Calculated properties

At the SevenNet-l3i5 (machine-learned potential) level, Hg6S5Se [#12] shows a volume per atom of 22.2 Å3/atom. At the PET-OMat-S+D3(BJ) (machine-learned potential) level, In7NP3As3 [R3m] shows a volume per atom of 25.3 Å3/atom. At the vdW-DF2 level, MgZnCdSSe2 [Cc] shows a volume per atom of 27.3 Å3/atom. According to DFT-LDA, indium gallium aluminum arsenide (In3GaAl2As6) [#25] has a volume per atom of 24.7 Å3/atom. According to vdW-DF3-opt2, GaB2P3 [#156] (at 8 gigapascals) has a volume per atom of 13.6 Å3/atom. At the SCAN level, HfTaSi [P4/nmm] shows a volume per atom of 17.4 Å3/atom. According to OFR2, L12 TiIr3 ((001) in-plane biaxial strain of +2%) has a volume per atom of 14.5 Å3/atom. Measurements on unstrained TiIr3 (Pm-3m) find a volume of 14.36 Å³/atom (diffraction). At the PBEsol+D3(BJ) level, B4PAs2Sb [#25] ((100) in-plane biaxial strain of +1%) shows a volume per atom of 13.9 Å3/atom. At the PET-OMAD-S (machine-learned potential) level, Pb2SSe [#166] shows a volume per atom of 27.1 Å3/atom. At the DFT (PBEsol) level, Nb3Ru intermetallic [#12] shows a volume per atom of 16.3 Å3/atom. According to hybrid DFT (HSE06), sodium ruthenium fluoride (NaRuF6) [#148] (remark: doubtful: it relaxed to a cell whose proportions differ from the given one's by over 8%) has a volume per atom of 17.3 Å3/atom. According to r2SCAN+D3(BJ), indium gallium selenide (In3GaSe4) [#160] (+0.8% axial strain in the [11-20] direction) has a volume per atom of 28.4 Å3/atom. At the DFT (r2SCAN) level, HfFePt2 [P4/mmm] shows a volume per atom of 15.4 Å3/atom. At the DFT (PBEsol) level, AgAuZnSiSe4 [#82] shows a volume per atom of 23.5 Å3/atom. At the EAM (force field) level, Ta5Pt intermetallic [#12] ((100) in-plane biaxial strain of +0.75%) shows a volume per atom of 17.9 Å3/atom. According to r2SCAN+D3(BJ), ScOBr [#12] has a volume per atom of 19.6 Å3/atom. In experiments on ScOBr (Pmmn), the volume is 20.36 Å³/atom (293 K, diffraction). At the DFT (r2SCAN) level, lutetium rhodium hydride (LuRhH6) [#166] shows a volume per atom of 7.9 Å3/atom. At the DFT (r2SCAN) level, HfRuIrTl intermetallic [#216] shows a volume per atom of 17.0 Å3/atom. According to DFT (PBEsol), Na2CdGeSe2S2 [#5] has a volume per atom of 22.3 Å3/atom. According to PET-OMat-S+D3(BJ) (machine-learned potential), lithium oxide (LiO) [#12] (-3.6% axial strain in the [010] direction) has a volume per atom of 8.6 Å3/atom. In the lab, unstrained LiO (P63/mmc) shows a volume of 8.47 Å³/atom (diffraction). According to DFT (PBEsol), NiPtPd8Bi2 intermetallic [#12] has a volume per atom of 15.7 Å3/atom. According to DFT (PBEsol), PtIrCu2 [Fm-3m] has a volume per atom of 12.9 Å3/atom. At the DFT (PBEsol) level, calcium cobalt platinum oxide (CaCoPtO6) [#149] shows a volume per atom of 11.9 Å3/atom. According to r2SCAN+SOC, yttrium carbide (Y3C) [#167] has a volume per atom of 25.1 Å3/atom.